Computed values

We ran DFT-HSE06 on cubic KRbSe [F4̄3m] and found that its calculated band-gap energy is 2.80 eV. When Zn2PdO4 [Cmmm] is calculated with DFT-HSE06, the net magnetization is 0.00 μB/atom. We ran an estimate of Ce³⁺'s light (r2SCAN+U ΔSCF and a learned potential's force constants, scaled to measurement) on monoclinic lanthanum borate (LaBO₃) [C2/c] and found that its est. Ce(III) 5d-to-4f transition energy in emission is 3.31 eV. We ran RPBE on the (112̄1) facet of hexagonal FePSc [P6̄2m] and found that its E_ad of N using RPBE is -1.26 eV. When monoclinic aluminum oxyhydroxide (AlO(OH)) [P2₁/m] is calculated with r2SCAN+rVV10, the ΔE_f is -2.52 eV atom⁻¹. Experimentally, AlO(OH) (boehmite) has a formation enthalpy of -996.1 kJ/mol (298 K, recommended value). We ran DFT-HSE06 on cubic O₈Pt₃Zn₂ [P4₃32] and found that its calculated E_g (direct) is 2.47 eV and its bandgap calculated with spin–orbit coupling (SOC) is 2.54 eV. We ran DFT-r2SCAN on tetragonal Al₃Ge₄Ru₈Si₃ [P4/nmm] and found that its shear modulus is 117 GPa and its E-modulus is 296 GPa. We ran DFT-r2SCAN on the (010) facet of monoclinic Cu₁₂Se₂₄Si₆SnSr₅ [C2] and found that its E_surf is 0.24 J m-2. When triclinic LiMo₂Na₃Se₈W₄ [P1̄] is calculated with r2SCANh, the ΔE_f is -0.76 eV atom⁻¹. When hexagonal GeHf₂InTe₂ [P6₃/mmc] is calculated with DFT-r2SCAN, the volume per atom is 25.8 Å³ per atom. When rhombohedral Ga₂Ir₅Sr₂ [R3̄m] is calculated with DFT-r2SCAN, the shear modulus is 73 GPa and the E-modulus is 190 GPa. We ran r2SCAN+U on tetragonal HfLi₂O₄V [I4̄m2] and found that its mass density is 6.61 g/cc and its energy above the convex hull of competing phases is 15 meV per atom. We ran DFT-r2SCAN on Ag5V2O8 [P-4] and found that its mass density is 5.79 g/cc, its energy above the convex hull of competing phases is 53 meV per atom, its E_coh is 4.36 eV atom⁻¹ and its electronic DOS g(E_F) is 0.36 per eV per atom. We ran DFT-r2SCAN on orthorhombic B₁₁Ti₆Tl [Pmmn] (remark: the magnetic order is undecided) and found that its largest atom-resolved magnetic moment is 0.19 μB, its volume magnetization μ_0M is 0.01 T, its spin polarization ratio at the Fermi energy (absolute value) is 10 % and its E(lowest non-FM order) − E(FM) is 0.0 meV per magnetic atom. When orthorhombic strontium indium sulfide (SrIn₂S₄) [Fddd] is calculated with r2SCAN+rVV10, the volume per atom is 25.7 Å³ per atom. When it is measured, the volume is 25.66 Å³/atom (diffraction). When CuAl3P2Se2 [P-4m2] is calculated with DFT-r2SCAN, the bulk modulus B is 81 GPa. We ran DFT-r2SCAN on orthorhombic Al₂As₂MgTe₂Zn [Pmc2₁] and found that its shear modulus is 27 GPa and its E-modulus is 70 GPa. When tetragonal Li₈Na₂O₅ [I4/mmm] is calculated with DFT-r2SCAN, the ΔE_f is -1.85 eV atom⁻¹. When orthorhombic AlFe₆Mn [Cmmm] is calculated with DFT-r2SCAN, the largest atom-resolved magnetic moment is 3.77 μB, the volume magnetization μ_0M is 1.23 T, the spin polarization ratio at the Fermi energy (absolute value) is 66 % and the E(lowest non-FM order) − E(FM) is -32 meV per magnetic atom. We ran DFT-r2SCAN on Mg5Pt6Tl [P4/mmm] and found that its mass density is 12.90 g/cc, its E_coh is 4.46 eV atom⁻¹ and its electronic DOS g(E_F) is 0.232 per eV per atom. When LiHf7Si7Te7 [P2/c] is calculated with DFT-r2SCAN, the ΔE_f is -0.80 eV atom⁻¹. We ran DFT-r2SCAN on rhombohedral HfO₃Zn [R3̄] and found that its ΔE_f is -2.82 eV atom⁻¹. We ran r2SCAN+rVV10 on NbVO5 [P4/n] and found that its mass density is 4.16 g/cc, its energy above the convex hull of competing phases is -19 meV per atom and its E_coh is 6.45 eV atom⁻¹. We ran DFT-r2SCAN on tetragonal Ge₂O₁₀Ru₃ [P4̄2₁m] and found that its shear modulus is 126 GPa and its E-modulus is 324 GPa. We ran DFT-r2SCAN on TaRe2Rh3 [P2/c] and found that its current spin polarization (I_maj − I_min)/(I_maj + I_min) is 0.00 %, its smallest principal plasma frequency is 3.97 eV, its ħω_p (largest principal component) is 5.04 eV, its resistivity–MFP product is 11.9 10⁻¹⁶ Ω m², its resistivity times electron mean free path along the axis where the product is smallest is 9.3 10⁻¹⁶ Ω m² and its ρ × λ (worst-case axis) is 15.0 10⁻¹⁶ Ω m². We ran r2SCANh on Ag8AsP7N16 [P-4] and found that its ΔE_f is -0.10 eV atom⁻¹. We ran r2SCAN+U+rVV10 on the (101̄7) facet of rhombohedral Cl₃Cr₃Ge₂O₇ [R3m] (remark: may be polar) and found that its E_surf is 0.61 J m-2. When the (001) surface of La2Y3TaWO12 [C2] is calculated with DFT-r2SCAN (remark: may be polar), the E_surf is 1.32 J m-2. When the (130) facet of orthorhombic BCuPt₂ [Immm] is calculated with DFT-r2SCAN, the E_surf is 1.29 J m-2. We ran DFT-r2SCAN on the (100) facet of monoclinic Dy₄Ge₆Mg₇ [C2/m] (another cut) and found that its E_surf is 0.90 J m-2. We ran r2SCAN+rVV10 on tetragonal BaRuS₃Th₃ [P4/mmm] and found that its net magnetization is 0.00 μB/atom. We ran r2SCAN+rVV10 on the (211) facet of cubic BeMgRh₃ [Pm3̄m] and found that its E_surf is 1.42 J m-2.